monoclinic Pb₂OF₅ (space group C2/m), on the lattice of Sn2OF5 by hybrid DFT (HSE06) → calculated smallest direct gap 2.595 eV
β-Ge₃N₄ by B3LYP → calculated smallest direct gap 4.046 eV
orthorhombic SrScCuS₃ (space group Cmcm), on the lattice of SrLuCuS3 by DFT-PBE → calculated smallest direct gap 1.122 eV
trigonal ordered W₀.₅Mo₀.₅SSe (space group P3m1) by PBE+D3(BJ) → calculated smallest direct gap 1.433 eV [measured: W0.5Mo0.5SSe (alloy, P63/mmc): optical gap = 1.74 eV (nanostructure, UV-Vis absorbance)]
rhombohedral LiAuF₆ (space group R-3), +0.8% biaxial strain in the (0001) plane by DFT-PBEsol → calculated smallest direct gap 2.150 eV
rhombohedral ordered Na₀.₅Li₀.₅NbO₃ (space group R3), -1.5% biaxial strain in the (11-20) plane by HSE06@PBE → calculated smallest direct gap 5.944 eV
tetragonal GeO₂, -1.2% uniaxial strain along [001] by WC → calculated smallest direct gap 1.670 eV [measured: unstrained GeO2 (rutile, P42/mnm): optical gap = 5.35 eV (direct-allowed transition)]
monoclinic ordered InSe₀.₇₅S₀.₂₅ (space group Cm) by HSE06@PBE → calculated smallest direct gap 0.999 eV
trigonal ordered CuIn₀.₅Al₀.₅O₂ (space group P-3m1), at 4.5 GPa by PBE+D3 → calculated smallest direct gap 1.306 eV
monoclinic In₄AlSbPAs₅ (space group Cm) by DFT-PBEsol (remark: doubtful: the gap is so narrow that the bands may be crossed or inverted) → calculated smallest direct gap 0.552 eV
monoclinic ordered MoS₀.₇₅Te₁.₂₅ (space group Pm), +1.5% biaxial strain in the (001) plane by DFT (LDA) → calculated smallest direct gap 0.952 eV
Li2TaNbO6 (space group R-3), +3% uniaxial strain along [11-20] by DFT-PBE → calculated smallest direct gap 2.909 eV